Compound	Space group	Case	Method	Remark	Result	experimental value
Ga2NP	R3m	under uniaxial strain of -0.8% in the [0001] direction	MACE-MPA-0 (machine-learned potential)	-	strain energy per atom 0.371 meV/atom; σ (uniaxial, tension positive) -0.965 GPa	-
HfTi4V2N7	R3m	-0.75% isotropic strain within the (0001) plane	PET-OMat-S (machine-learned potential)	-	mean atomic volume 9.6 Å3/atom	-
Pb8SnSiGe2	I4/mmm	-	r2SCAN	-	E_form 0.19 eV/atom	-
Al3As2P	Cmc21	-	MACE-MPA-0 (machine-learned potential)	-	polycrystalline shear modulus in the Voigt-Reuss-Hill approximation 35.82 GPa; Young's modulus (Voigt–Reuss–Hill average) 94.32 GPa; Hill-averaged Poisson ratio 0.317; Vickers hardness (empirical model) 5.409 GPa; longitudinal sound velocity vl (polycrystalline) 6.452 km/s; transverse sound velocity vt of the polycrystalline aggregate 3.343 km/s	-
ordered Mg0.25Zn0.75O	Cm	-	SevenNet-l3i5 (machine-learned potential)	-	E_form -1.74 eV/atom	-
ferroelectric orthorhombic HfO2	-	sheared by +3% between the [100] and [010] axes	PBE0@PBE	-	calculated band gap 6.98 eV	unstrained HfO2 (phase not stated): band gap = 5.55 eV
NiAg	P-6m2	-	PBE	doubtful: it includes the strain energy of another functional's geometry	E_form 0.34 eV/atom	-
Hf6AlC7	R-3m	-	r2SCAN	-	mean atomic volume 12.1 Å3/atom	-
Ti3NiSi4	Pmc21	+1% isotropic strain within the (001) plane	rSCAN	-	mean atomic volume 14.3 Å3/atom	-
cubic BaTiO3	Pm-3m	+2% axial strain along [001] at fixed cross-section	LDA	-	strain energy per atom 4.624 meV/atom; σ (uniaxial, tension positive) 6.224 GPa	-
ordered W0.5Mo0.5O3	P4mm	-	LDA+U	doubtful	directionally averaged hole effective mass (harmonic mean) 1.602 mₑ	-
ZrTiSi4	C2/m	-1.6% biaxial strain in the (100) plane	PBEsol	-	electronic density of states near the Fermi level (within about 0.4 eV) 0.259 states/eV per atom; strain energy per atom 8.222 meV/atom; half-trace of the in-plane stress tensor (compression negative) -5.491 GPa	-
Ge2Au2Te5	P-3m1	-	rVV10	-	mean atomic volume 27.2 Å3/atom	-
TiSnTe4	-	2D form	PBEsol	-	WF 5.09 eV	-
HfZr2Ni3	Amm2	-	PBE	-	cell length a 12.21 Å; cell length b 3.281 Å; c lattice constant 9.947 Å; mass density 8.951 g/cm³; average nearest-neighbor distance ⟨dNN⟩ 2.648 Å; shortest bond length from Zr to its first coordination sphere 2.666 Å	-
Ba2Ge	Pnma	under uniaxial strain of +1% in the [100] direction	PBE	-	cell length a 8.657 Å; cell length b 5.452 Å; c lattice constant 10.18 Å; mass density 4.801 g/cm³; average nearest-neighbor distance ⟨dNN⟩ 3.362 Å; shortest bond length from Ba to its first coordination sphere 3.344 Å	Ba2Ge (Pnma): a = 8.38, b = 5.48, c = 10.04 Å (diffraction, on the paper's own axes)
ordered Ge0.2Si0.8C	Cm	-	PET-MAD-S 1.6 (machine-learned potential)	-	lowest ω_opt(Γ) (< 0 if imaginary) 212.4 cm-1	-
TiVO4	Pnc2	under uniaxial strain of -1% in the [001] direction	PBEsol	-	electronic density of states near the Fermi level (within about 0.4 eV) 0.419 states/eV per atom; spin polarisation near the Fermi level 91.47 %; largest atomic spin magnetic moment 0.937 μ_B; strain energy per atom 0.796 meV/atom; σ (uniaxial, tension positive) -2.393 GPa	-
L12-ordered Au3Cu	-	-	PBE	-	cell length a 4.042 Å; mass density 16.46 g/cm³; average nearest-neighbor distance ⟨dNN⟩ 2.858 Å	a = 3.985 Å (cP4)
AlB2-type YB2	P6/mmm	-1% uniaxial strain along [11-20]	PET-MAD-S 1.6 (machine-learned potential)	-	lowest ω_opt(Γ) (< 0 if imaginary) 322.5 cm-1	-
ordered Hf0.75Zr0.25O2	Amm2	under uniaxial strain of +2% in the [001] direction	PBEsol	-	cell length a 3.554 Å; cell length b 7.105 Å; c lattice constant 10.49 Å; mass density 9.462 g/cm³; average nearest-neighbor distance ⟨dNN⟩ 2.053 Å; shortest bond length from Zr to its first coordination sphere 2.064 Å	-
Sn2HfRuO6	Fm-3m	-	PBEsol	doubtful	electronic density of states near the Fermi level (within about 0.2 eV) 0.322 states/eV per atom; largest atomic spin magnetic moment 1.335 μ_B	-
ordered ZnSe0.5Te0.5	P3m1	-	PBEsol	-	E_form -0.40 eV/atom	-
Ca2PtZn	Amm2	+1.6% uniaxial strain along [010]	PBE	-	calculated band gap 0.00 eV	-
BaSr2Zn3O6	C2	-	LDA	-	mean atomic volume 14.9 Å3/atom	-
Ba2NbZrO6	P4/mmm	-	PET-MAD-S 1.6 (machine-learned potential)	-	mean atomic volume 14.3 Å3/atom	-
CrBr3	-	2D form	HSEsol	-	IP 7.68 eV	-
rock-salt CdS	-	NaCl-type starting structure	PBEsol	-	mean atomic volume 19.7 Å3/atom	CdS (F-43m): volume = 24.81 Å³/atom (diffraction)
LiCo2Sn	Fm-3m	-	PBEsol	-	E_form -0.04 eV/atom	-
ordered In0.5Ga0.5Se	-	2D form, isotropic in-plane strain of +1.5%	PBE0@PBE	doubtful	IP 6.69 eV	-
ZrNb2TiSi4	Pmm2	-	PET-OMAD-S (machine-learned potential)	-	E_form -0.52 eV/atom	-
HfTa2C3	P-3m1	-	PBE	-	mean atomic volume 11.6 Å3/atom	-